Q: What does WC give for tetragonal LuMo5 (P4/mmm)?
A: The density of states within about 0.2 eV of the Fermi level is 0.767 states/eV per atom.

Q: What does PET-MAD-S 1.6+D3(BJ) (machine-learned potential) give for cubic BaSrGe (F-43m)?
A: The lowest optical phonon at the zone centre (negative if imaginary) is 102.9 cm⁻¹.

Task: estimate the LDA result for RbInGeBr6 (P312) (remark: doubtful: it includes the strain energy of another functional's geometry).
Answer: formation energy -1.2 eV/atom

Q: What does HSE06+D3(BJ) give for trigonal ordered W0.75Mo0.25S1.25Se0.75 (P3m1) (+0.8% uniaxial strain along [11-20])?
A: The computed smallest direct gap is 1.680 eV, the energy relative to the unstrained cell is 0.866 meV/atom and the uniaxial stress, positive in tension is 1.961 GPa.

Q: What does HSE give for tetragonal SrPbP (P4/nmm)?
A: The elastic constant C33 is 84.89 GPa, the elastic constant C44 is 19.27 GPa, the Poisson's ratio (Hill average) is 0.258, the longitudinal speed of sound in a polycrystal is 3.479 km/s, the transverse speed of sound in a polycrystal is 1.988 km/s and the elastic Debye temperature is 211.5 K.

When MnTe (F-43m) is measured, the highest zone-centre phonon is 190 cm⁻¹ (film, 17 K, Raman scattering).
Q: What does PET-OMat-S (machine-learned potential) give for MnTe (F-43m) (on the lattice of MgTe) (remark: without LO-TO splitting)?
A: The highest zone-center phonon frequency is 159 cm-1.

Q: What does HSE give for orthorhombic Ir3Au (Cmmm) (on the lattice of Pt3Au)?
A: The density of states within about 0.2 eV of the Fermi level is 1.085 states/eV per atom.

Task: estimate the r²SCAN result for rhombohedral ordered Na0.8Li0.2I (R-3m).
Answer: computed band gap 4.5 eV

Task: estimate the evGW@r2SCAN result for HgZnTe2 (P-4m2) (+1.5% biaxial strain in the (001) plane).
Answer: computed band gap 1.0 eV

Q: What does HSE12s give for InAl3PSb3 (R3m)?
A: The mean electron effective mass is 0.13 m_e.

Task: estimate the GGA-PBEsol result for hexagonal NiRh5 (P-6m2).
Answer: density of states within about 0.2 eV of the Fermi level 1.719 states/eV per atom, spin polarisation near the Fermi level -2.05 %, shear modulus (Hill average) 110.3 GPa, Young's modulus (Hill average) 292.0 GPa, elastic constant C11 459.8 GPa and elastic constant C12 179.9 GPa

Q: What does BLYP give for tetragonal Cu2ScAlSe4 (I-42m) (+1% biaxial strain in the (001) plane)?
A: The volume is 25 Å³/atom.

Q: What does PBEsol+U give for trigonal RbMoTeO6 (P312)?
A: The volume is 17 Å³/atom.

Task: estimate the SevenNet-l3i5 (machine-learned potential) result for tetragonal SrHgF4 (P4/mmm) (1 + 1 superlattice).
Answer: formation energy -2.7 eV/atom

Q: What does SCAN give for tetragonal CaMg2Pt2 (I4/mmm)?
A: The density of states within about 0.2 eV of the Fermi level is 0.337 states/eV per atom.

Task: estimate the GGA-PBEsol result for triclinic In4AlBi2Sb3 (P1).
Answer: energy of mixing from In4AlSb5 and In4AlBi5 in the I-4 structure 1.601 meV/atom

Task: estimate the LDA result for CaTi2N3 (Immm).
Answer: computed band gap 0.0 eV

Task: estimate the r2SCAN+D3(BJ) result for Nb2Se (P4/nmm).
Answer: density of states within about 0.4 eV of the Fermi level 0.540 states/eV per atom

Task: estimate the r²SCAN result for TiMoPt2Al4 (Pmmm).
Answer: lattice constant a 3.514 Å, lattice constant b 4.009 Å, lattice constant c 8.482 Å, density 8.921 g/cm³ and mean distance to the nearest neighbour 2.667 Å

Task: estimate the WC result for SrCd3O4 (Pm-3m) (on the lattice of SrCa3O4).
Answer: computed band gap 0.0 eV

Q: What does DD-RSH-CAM give for cubic Hf3GeO8 (P-43m)?
A: The computed band gap is 7.1 eV.

Q: What does M06-2X give for tetragonal Be2AuGaSe4 (I-42m)?
A: The computed smallest direct gap is 4.915 eV.

Q: What does vdW-DF3-opt2 give for trigonal ordered TiSSe0.5Te0.5 (P3m1)?
A: The density of states within about 0.2 eV of the Fermi level is 0.398 states/eV per atom.

Measurements on unstrained MnB2 (P6/mmm) find a saturation moment per atom of 0.19 μB (per Mn atom, corrected for Mn3B4 impurity).
Task: estimate the r²SCAN result for AlB2-type MnB2 (P6/mmm) (+2.25% shear strain between [0001] and [11-20]).
Answer: net magnetic moment 0.0 μB/atom